Computed values

VNi2O4 (#10) was studied in HSE06, where its calculated min. direct gap equals 2.16 eV.
Within r2SCANh, Ag3F8 (#14) is found to have a calculated band gap Eg of 2.01 eV.
Within r2SCAN+rVV10, CsRbCr2Br6 (Pc) is found to have a calculated min. direct gap of 1.31 eV.
BeK3H5 (#140) was studied in r2SCAN, where its r2SCAN electronic dielectric constant equals 2.67.
RaNaAs (#189) was studied in r2SCAN+rVV10, where its ΔHf equals -0.98 eV/atom.
Within r2SCAN, CdS2O7 (#5) is found to have a volumetric mass density of 3.44 g/cc and a cohesive energy of 4.08 eV/atom.
CoNa3O4 (#121) was studied in PBE, where its ΔHf equals -1.22 eV/atom.
Within r2SCAN+U, MnAcO3 (#74) is found to have a maximum local moment m_max of 3.54 Bohr magnetons, a net magnetization of 0.74 T, a magnitude of the spin polarisation of the Fermi-level density of states of 100 % and an energy advantage of parallel spin alignment over the best alternative arrangement of 61 meV per magnetic atom.
CaNi3SiB (P6/mmm) was studied in r2SCAN, where its volumetric mass density equals 5.67 g/cc, its energy relative to competing phases equals -8 meV per atom, its cohesive energy equals 4.99 eV/atom and its density of states at the Fermi energy equals 0.35 per eV per atom.
CsNaAgF6 (P4/nmm) was studied in r2SCAN (remark: the magnetic order is undecided), where its maximum local moment m_max equals 0.39 Bohr magnetons, its net magnetization equals 0.00 T and its energy advantage of parallel spin alignment over the best alternative arrangement equals -0.5 meV per magnetic atom.
V2BC (#63) was studied in r2SCAN, where its atomic volume equals 9.1 Å³/atom.
Ti4NiS8 (#216) was studied in r2SCAN, where its atomic volume equals 18.4 Å³/atom.
ThLu2SrO6 (#26) was studied in r2SCAN, where its calculated band gap Eg equals 4.71 eV.
Within r2SCAN+U, MnBeSiO4 (#4) is found to have a volumetric mass density of 3.42 g/cc and an energy relative to competing phases of 33 meV per atom.
AgK2Sb (#63) was studied in PBE, where its atomic volume equals 35.2 Å³/atom. When AgK2Sb (C2221) is measured, the volume is 33.97 Å³/atom (diffraction).
Within r2SCAN+rVV10, VOsSb (F-43m) is found to have an atomic volume of 18.2 Å³/atom.